{"formula": "RuPt3Ni2", "sg": "C2/m", "xc": "SevenNet-0 (machine-learned potential)", "average volume per atom [Å³ per atom]": 14}
{"formula": "BiSb3Se2Te4", "sg": "Cm", "xc": "GGA-PBEsol", "average volume per atom [Å³ per atom]": 31}
{"formula": "ordered Cd0.5Zn0.5S", "sg": "P3m1", "xc": "Stillinger-Weber (force field)", "average volume per atom [Å³ per atom]": 22}
{"formula": "Mg6SiSn2", "sg": "Immm", "xc": "PBEsol+D3", "average volume per atom [Å³ per atom]": 24}
{"formula": "ordered Ba0.5Ca1.5ZnN2", "sg": "Amm2", "xc": "DFT-LDA", "average volume per atom [Å³ per atom]": 17}
{"formula": "ordered Ga0.8Al0.2As0.8Sb0.2", "sg": "Imm2", "xc": "GGA-PBE", "average volume per atom [Å³ per atom]": 25}
{"formula": "ordered Cd0.75Hg0.25S0.25Se0.75", "sg": "R3m", "xc": "GGA-PBEsol", "average volume per atom [Å³ per atom]": 27}
{"formula": "V12FeCoNi2", "sg": "Fm-3", "xc": "PET-OMat-S (machine-learned potential)", "average volume per atom [Å³ per atom]": 13}
{"formula": "BaNbO3", "sg": "Pm-3m", "xc": "SevenNet-0 (machine-learned potential)", "average volume per atom [Å³ per atom]": 14, "experiment": "volume 13.18 Å³/atom (diffraction)"}
{"formula": "zinc-blende CdTe", "xc": "GGA-PBEsol", "average volume per atom [Å³ per atom]": 34, "experiment": "volume 34.01 Å³/atom (diffraction)"}
{"formula": "rock-salt PbTe", "xc": "GGA-PBE", "average volume per atom [Å³ per atom]": 35, "experiment": "volume 33.90 Å³/atom (diffraction)"}
{"formula": "CdHgZn2Se4", "sg": "Pm", "xc": "DFT-LDA", "average volume per atom [Å³ per atom]": 25}
{"formula": "YAgSb2", "sg": "P4/nmm", "xc": "GGA-PBEsol", "average volume per atom [Å³ per atom]": 23}
{"formula": "ordered ZnSn0.5Si0.5O3", "sg": "Cm", "xc": "GGA-PBE", "average volume per atom [Å³ per atom]": 12}
{"formula": "In4Ga3BAl2Sb10", "sg": "C2", "xc": "GGA-PBEsol", "average volume per atom [Å³ per atom]": 30}
{"formula": "LiCoAs", "sg": "P4/nmm", "xc": "GGA-PBEsol", "average volume per atom [Å³ per atom]": 14}
{"formula": "Ca2PbO4", "sg": "Pbam", "xc": "GGA-PBE", "average volume per atom [Å³ per atom]": 14, "experiment": "volume 13.73 Å³/atom (diffraction)"}
{"formula": "LiSr3IrO6", "sg": "R-3c", "xc": "MACE-MPA-0 (machine-learned potential)", "average volume per atom [Å³ per atom]": 14}
{"formula": "ordered SrHf0.5Zr0.5S2O", "sg": "C2/m", "xc": "DFT-LDA", "average volume per atom [Å³ per atom]": 19}
{"formula": "alpha-quartz GeO2", "sg": "P3221", "xc": "rigid-ion Morse (force field)", "average volume per atom [Å³ per atom]": 17, "experiment": "volume 13.54 Å³/atom (298 K, diffraction)"}
{"formula": "Sr3Si6N2O12", "sg": "P-3", "xc": "GGA-PBEsol", "average volume per atom [Å³ per atom]": 13}
{"formula": "TiSnO4", "sg": "Cmmm", "xc": "GGA-PBE", "average volume per atom [Å³ per atom]": 12}
{"formula": "HfTiNbVO8", "sg": "Cm", "xc": "r²SCAN", "average volume per atom [Å³ per atom]": 12}
{"formula": "Ta2O5", "sg": "Pmmn", "xc": "PET-OMAD-S+D3(BJ) (machine-learned potential)", "remark": "doubtful", "average volume per atom [Å³ per atom]": 14, "experiment": "Ta2O5 (Pmmm): volume 12.73 Å³/atom (diffraction)"}